DFT results

Task: estimate the GGA-PBEsol result for CsCl-type SrCd (remark: without LO-TO splitting).
Answer: highest Γ-point phonon frequency 106 cm^-1

Q: What does PET-OMAD-S (machine-learned potential) give for Y2CaSe4 (Fd-3m) (remark: without LO-TO splitting)?
A: The highest Γ-point phonon frequency is 230 cm^-1.

Task: estimate the revPBE result for B2 CoAl (Pm-3m).
Answer: density of states within about 0.2 eV of the Fermi energy 0.441 states/eV per atom and average Fermi velocity 2.741 10⁵ m/s

Task: estimate the GGA-PBE result for GeSi2O6 (C2) (remark: without LO-TO splitting).
Answer: highest Γ-point phonon frequency 1092 cm^-1

Task: estimate the HSE06@PBE result for AgBr (F-43m) (+0.5% biaxial strain in the (001) plane).
Answer: calculated direct band gap 2.403 eV
As measured, unstrained AgBr (phase not stated) has a smallest direct gap of 4.44 eV (4.2 K, exciton peak plus binding energy, optical absorption).

Task: estimate the GFN1-xTB (tight binding) result for Si2CGe (Pmn2_1) (sheared by +2.4% between the [001] and [010] axes).
Answer: density of states within about 0.2 eV of the Fermi energy 0.059 states/eV per atom, elastic strain energy 2.691 meV/atom and stress in shear 2.220 GPa

Task: estimate the WC result for L12 Fe3Ga (Pm-3m) (-2.4% uniaxial strain along [001]).
Answer: volume per atom 11.8 Å³/atom
In the lab, unstrained Fe3Ga (Pm-3m) shows a volume of 12.67 Å³/atom (diffraction).

Task: estimate the GGA-PBE result for mawbyite (H2PbFe2As2O10) ((100) in-plane biaxial strain of -3%, no out-of-plane cell relaxation).
Answer: mean NN distance 1.606 angstrom, shortest center-to-vertex distance in the As coordination polyhedron 1.685 angstrom and largest As–ligand distance in the first coordination shell 1.756 angstrom

Task: estimate the HSE06@PBE result for alpha-gallium oxide (R-3c) (6 GPa).
Answer: calculated direct band gap 4.981 eV
Experimentally, Ga2O3 (corundum, R-3c) at ambient pressure has a smallest direct gap of 5.32 eV.

Task: estimate the GGA-PBE result for Ta3Nb2VN6 (P-6) (uniaxial strain ε = +0.5% along [0001]).
Answer: unit-cell parameter a 5.189 angstrom, cell length c 5.789 angstrom, mass per unit volume 10.62 g cm⁻³, mean NN distance 2.076 angstrom, shortest center-to-vertex distance in the N coordination polyhedron 2.035 angstrom and largest N–ligand distance in the first coordination shell 2.178 angstrom

Q: What does PBE+D3 give for cinnabar-type CdTe (P3221) (remark: doubtful: it includes the strain energy of another functional's geometry)?
A: The E − E_rocksalt is -49.38 meV/atom.

Task: estimate the r²SCAN result for ordered CdS0.5Te0.5 (Cm) ((010) in-plane biaxial strain of +1%).
Answer: unit-cell parameter a 29.10 angstrom, lattice parameter b 4.360 angstrom, cell length c 7.679 angstrom, mass per unit volume 5.261 g cm⁻³, mean NN distance 2.631 angstrom and shortest center-to-vertex distance in the Cd coordination polyhedron 2.543 angstrom

Task: estimate the GGA-PBEsol result for CuAgCr2Ti2S8 (Imm2).
Answer: volume per atom 17.6 Å³/atom

Q: What does PET-OMAD-S (machine-learned potential) give for wurtzite cadmium selenide (P6_3mc)?
A: The shear modulus (VRH average) is 14.21 GPa, the modulus of elasticity (Hill average) is 39.02 GPa, the single-crystal elastic constant C11 is 70.70 GPa, the single-crystal elastic constant C12 is 44.68 GPa, the single-crystal elastic constant C13 is 37.22 GPa and the single-crystal elastic constant C33 is 82.03 GPa.
Experiment gives CdSe (P63mc) a shear modulus of 15 GPa (polycrystal, 298 K), a Young's modulus of 41 GPa (polycrystal, 298 K), a C11 of 70.46 GPa (hexagonal, single crystal, 298 K), a C12 of 45.2 GPa (single crystal, 298 K), a C13 of 39.3 GPa (hexagonal, single crystal, constant electric field) and a C33 of 84.51 GPa (wurtzite, single crystal, 298 K, adiabatic).

Q: What does LDA give for Pb2Ge2Se3Te3 (Cm) (+1.5% uniaxial strain along [010])?
A: The volume per atom is 26.4 Å³/atom.

Task: estimate the GGA-PBE result for CuNi3In2 (P-6m2) ((0001) in-plane biaxial strain of +1%).
Answer: calculated bandgap energy 0.00 eV